{"compound": "rhombohedral aluminium chloride", "space_group": "R-3, #148", "method": "r²SCAN+D3(BJ)", "mean atomic volume [Å³ per atom]": 22.1, "expt.": "AlCl3 (C2/m): volume 22.09 Å³/atom (diffraction)"}
{"compound": "rhombohedral CuSiTe3", "space_group": "R-3, #148", "method": "rVV10", "mean atomic volume [Å³ per atom]": 26.8}
{"compound": "scheelite-type strontium molybdate", "space_group": "I41/a, #88", "system": "(100) in-plane biaxial strain of +3%", "method": "r2SCAN", "mean atomic volume [Å³ per atom]": 15.1, "expt.": "unstrained SrMoO4 (I41/a): volume 14.55 Å³/atom (diffraction)"}
{"compound": "CuAl2-type Ta2Ni", "space_group": "I4/mcm", "method": "r²SCAN+SOC", "mean atomic volume [Å³ per atom]": 15.4, "expt.": "volume 15.69 Å³/atom (diffraction)"}
{"compound": "tetragonal YZnPO", "space_group": "P4/nmm, #129", "method": "r2SCAN", "mean atomic volume [Å³ per atom]": 16.3}
{"compound": "tetragonal Ni2PtCo", "space_group": "P4/mmm, #123", "method": "MACE-MPA-0 (machine-learned potential)", "mean atomic volume [Å³ per atom]": 12.3}
{"compound": "infinite-layer SrCuO2", "space_group": "P4/mmm", "method": "r²SCAN+D3(BJ)", "mean atomic volume [Å³ per atom]": 13.0}
{"compound": "trigonal Ta3MoZn2C2", "space_group": "P3m1, #156", "method": "PBEsol", "mean atomic volume [Å³ per atom]": 13.8}
{"compound": "Fe3AlGe2", "space_group": "Cmmm", "method": "PBEsol", "mean atomic volume [Å³ per atom]": 13.9}
{"compound": "D022 NbPd3", "method": "r2SCAN", "mean atomic volume [Å³ per atom]": 15.3, "expt.": "volume 15.01 Å³/atom (diffraction)"}
{"compound": "half-Heusler ZrNiGe", "space_group": "F-43m", "system": "+3% biaxial strain in the (001) plane", "method": "r2SCAN", "mean atomic volume [Å³ per atom]": 17.4}
{"compound": "orthorhombic Cu2ZnGeS2Se2", "space_group": "Fmm2, #42", "method": "r2SCAN", "mean atomic volume [Å³ per atom]": 20.1}
{"compound": "tetragonal KCuCl2", "space_group": "I-42d, #122", "system": "(001) in-plane biaxial strain of -1.5%", "method": "MS1", "mean atomic volume [Å³ per atom]": 24.9}
{"compound": "monoclinic Sc6InGa2S3", "space_group": "C2/m, #12", "method": "HSE06", "mean atomic volume [Å³ per atom]": 19.7}
{"compound": "trigonal Mn2FePt9", "space_group": "P-3m1, #164", "method": "PBEsol", "mean atomic volume [Å³ per atom]": 14.5}
{"compound": "monoclinic CsHTe", "space_group": "P21/m, #11", "method": "SG4", "mean atomic volume [Å³ per atom]": 38.6}